Compound & Space group & Case & Functional & Remark & Volume per atom [A^3/atom] & experiment \\
\hline
orthorhombic yttrium orthoferrite & Pnma, no. 62 & - & PBE+D3 & - & 11.2 & volume 11.19 Å³/atom (diffraction) \\
calcium metagermanate perovskite & Pnma, no. 62 & geometry: r2SCAN & AFQMC & in a supercell of 20 atoms, carried to the infinite crystal by the RPA & 10.4 & volume 10.32 Å³/atom (diffraction) \\
ErPdBi & F-43m & - & DFT-PBE & - & 25.0 & - \\
SmScO3 & Pnma & - & optB86b-vdW & - & 12.7 & volume 12.70 Å³/atom (diffraction) \\